Calculated properties

* ordered Zr₀.₅Hf₀.₅N (No. 123), on the lattice of ZrTiN2: revTPSS calculated Eg 0.00 eV
* Ge₂Y₂Te₅ (No. 164), -0.75% biaxial strain in the (0001) plane: LDA calculated Eg 0.90 eV
* caesium lithium tungstate (CsLiWO₄) (No. 82): HSE06@PBE calculated Eg 6.18 eV
* Ge₂SiN₄ (No. 11), +3% biaxial strain in the (001) plane: PBE calculated Eg 2.18 eV
* CuTaS₃ (No. 62), -1% biaxial strain in the (001) plane: PBEsol calculated Eg 0.23 eV; vs experimental value: unstrained CuTaS3 (Pnma): band gap 1.24 eV (photoluminescence)
* InAlO₃ (No. 8), -0.8% biaxial strain in the (010) plane: HSE06@PBE calculated Eg 3.70 eV
* NaCuI₂ (No. 123): LDA calculated Eg 0.00 eV
* PbSi₇C₈ (No. 156): GFN1-xTB (tight binding) calculated Eg 1.50 eV
* copper silver sulfide (AgCuS) (No. 63): GW (G₀W₀@PBE) (remark: doubtful: the step to a band edge, which was taken from another method's bands, may not hold here) calculated Eg 0.61 eV; vs experimental value: AgCuS (room-temperature orthorhombic (beta), Cmc21): band gap 1.25 eV (powder, 300 K, diffuse reflectance)
* cubic perovskite cesium strontium trifluoride: GW (G₀W₀@PBE) calculated Eg 9.45 eV
* CaPbZr₂O₆ (No. 25): PBE calculated Eg 3.38 eV
* ordered Ga₁.₅In₀.₅O₃ (No. 8): HSE06 calculated Eg 3.45 eV; vs experimental value: Ga1.5In0.5O3 (alloy): band gap 4.55 eV (film)
* boron subphosphide (B₆P) (No. 166), at 6 GPa: HSE06@PBE (remark: doubtful: the step to a band edge, which was taken from another method's bands, may not hold here) calculated Eg 3.51 eV; vs experimental value: B6P (R-3m) at ambient pressure: band gap 3.35 eV
* Ba₃SrNb₂O₉ (No. 164), -1% uniaxial strain along [0001]: GLLB-SC calculated Eg 5.58 eV
* niobium monoarsenide (NbAs) (No. 109), +1.2% biaxial strain in the (001) plane: PBEsol calculated Eg 0.00 eV; vs experimental value: unstrained NbAs (I41md): band gap 0 eV (a metal, no gap)
* Fe₂AlO₄ spinel (No. 227): LDA calculated Eg 0.00 eV
* elemental phosphorus (P) (No. 64), +1% biaxial strain in the (010) plane, other dimensions held: PBE+D3(BJ) calculated Eg 0.00 eV; vs experimental value: unstrained P (orthorhombic black phosphorus, Cmce): band gap 0.28 eV (powder, diffuse reflectance infrared spectroscopy)
* PbPd2O3 (Cmmm), at 12 GPa: WC calculated Eg 0.00 eV
* CsCeO₂ (No. 123): rSCAN calculated Eg 0.00 eV
* TiMo₂ReS₈ (No. 187): r2SCAN calculated Eg 0.00 eV
* Nb5MoC3B3 (P3m1), at 7.5 GPa: SCAN calculated Eg 0.00 eV
* ordered KCl₀.₂₅Br₀.₇₅ (No. 65): PBE calculated Eg 3.99 eV
* BaSrHf2O6 (P4/mmm), -1% biaxial strain in the (001) plane: PBEsol calculated Eg 3.62 eV
* lead(II) selenide (PbSe), 2D sheet: BLYP calculated Eg 1.40 eV
* TaVS₅ (No. 25): PBE+D3(BJ) calculated Eg 0.00 eV
* Tl₂CrMnCl₆ (No. 123): RPBE calculated Eg 0.00 eV
* tetragonal strontium titanium oxide (No. 140), -3% biaxial strain in the (001) plane: LDA calculated Eg 2.15 eV; vs experimental value: unstrained SrTiO3 (I4/mcm): band gap 3.2 eV (single crystal, 4.2 K, spectroscopic ellipsometry)
* TlTaO3 (Pbcm): HSE06 calculated Eg 4.12 eV
* Nb₂W₂Mo (No. 8): r2SCAN calculated Eg 0.00 eV
* Al₂PN (No. 115), on the lattice of Ga2PN: PBE calculated Eg 0.00 eV
* SnSSe (No. 160), -1.6% uniaxial strain along [1-100]: PBE0@PBE calculated Eg 1.68 eV; vs experimental value: SnSSe (alloy, P-3m1): band gap 1.59 eV (nanostructure, diffuse reflectance)
* ordered Hf₀.₅Zr₀.₂₅Ti₀.₂₅O₂ (No. 21), +0.5% biaxial strain in the (001) plane: PBEsol calculated Eg 3.01 eV